Ag3Co (space group I4/mmm, #139) by hybrid DFT (HSE06) (remark: not the ground state) => bulk modulus 94 GPa
ordered Mg0.5Cd0.25Zn0.25S (space group I-42m, #121) by DFT (PBEsol) => volume 22.2 Å³ per atom
MgNiPd2 (space group P4/mmm, #123) by MS1 => volume 13.8 Å³ per atom
Nb4Al3 (space group P6/mmm, #191) by DFT (PBEsol) => energy of formation -0.27 eV per atom
Pb2SnSSe2 (space group P-3m1, #164) by DFT (r2SCAN) => energy of formation -0.59 eV per atom
Ca2LaTaO6 (space group R-3, #148) by DFT (r2SCAN) => theoretical smallest direct gap 4.540 eV
hexagonal FeGe (space group P6/mmm), -3% biaxial strain in the (10-10) plane by DFT (r2SCAN) => theoretical band gap 0.00 eV [lab value: unstrained FeGe (hexagonal kagome (CoSn type), P6/mmm): band gap 0 eV (metallic, no gap)]
RuPt (space group P4/mmm, #123), sheared by +4.5% between the [100] and [001] axes by PET-OMAD-S (machine-learned potential) => energy relative to the unstrained cell 17.76 meV/atom, shear stress 8.946 GPa
NaAgZnSnS4 (space group I-4, #82) by hybrid DFT (HSE06) => energy of formation -0.70 eV per atom
RhPt5 (space group Cmmm, #65) by hybrid DFT (HSE06) => elastic Debye temperature 139.8 K
O1-NiO2 by HSE06+D3 => lattice constant a 2.761 Å, density 4.971 g/cm³, mean distance to the nearest neighbour 1.846 Å, shortest distance from Ni to its first shell of neighbours 1.846 Å, longest distance from Ni to its first shell of neighbours 1.846 Å
LuHAt2 (space group P6_3/mmc, #194), at a pressure of 1 GPa by r2SCAN+D3(BJ) => volume 26.3 Å³ per atom